Compound	Symmetry	System	Functional	Remark	Result	lab value
LiNaKP	R3m, rhombohedral	-	TASK	doubtful	hole effective mass (harmonic mean over directions) 0.916 m_e	-
HfNi4Au	F-43m	-	HISS	-	volume 12.7 A^3/atom	-
Zn₂Mg₄S₃Se₃	P3m1, trigonal	-	PBEsol	without LO-TO splitting	top zone-centre optical mode 380 cm⁻¹	-
Sn₃S₄Se₂	P3m1, trigonal	-	r²SCAN+rVV10	without LO-TO splitting	top zone-centre optical mode 346 cm⁻¹	-
Ca₂SeF₂	I4/mmm, tetragonal	-	PBEsol	without LO-TO splitting	top zone-centre optical mode 361 cm⁻¹	-
Pb₂K₂O₃	I2₁3, cubic	-	r²SCAN+rVV10	-	E_form -1.45 eV per atom	-
Mg3Zn3Se5Te	P3m1	-	B3PW91	-	calculated lowest direct band-gap energy E_dir 2.051 eV	-
MoFr₂OI₅	I4mm, tetragonal	uniaxial strain ∥ [110]: -3%	HSE06	not the ground state; without LO-TO splitting	top zone-centre optical mode 1025 cm⁻¹	-
PdSr₃Ba₂	Immm, orthorhombic	-	HSE06	-	volume 51.9 A^3/atom	-
PtCoSi₄	P4/mmm, tetragonal	-	BEEF-vdW	-	E_form -0.37 eV per atom	-
V₂WTaC₄	P2/m, monoclinic	-	OFR2	-	E_form -0.43 eV per atom	-
silicon carbide (SiC)	Imm2, orthorhombic	at 4 GPa	PET-MAD-S 1.6 (machine-learned potential)	-	volume 11.0 A^3/atom	SiC (R3m) at ambient pressure: volume 10.36 Å³/atom (diffraction)
beta-Ga2O3	C2/m	-1.6% uniaxial strain along [100]	r2SCAN	-	calculated E_gap 2.97 eV	unstrained Ga2O3 (C2/m): band gap 4.85 eV (300 K)
Zn₃Cd₃SeTe₅	P3m1, trigonal	at 2 GPa	HSE06	without LO-TO splitting	top zone-centre optical mode 228 cm⁻¹	-
L12 Pt3Sn	Pm-3m	+1% biaxial strain in the (001) plane	PBEsol+SOC	-	density of states N(E) averaged over approximately E_F ± 0.2 eV 0.330 states/eV per atom; mean carrier speed at the Fermi energy 2.497 10⁵ m/s	-
AlBa	I4/mmm, tetragonal	-	r2SCAN	-	density of states N(E) averaged over approximately E_F ± 0.2 eV 0.853 states/eV per atom	-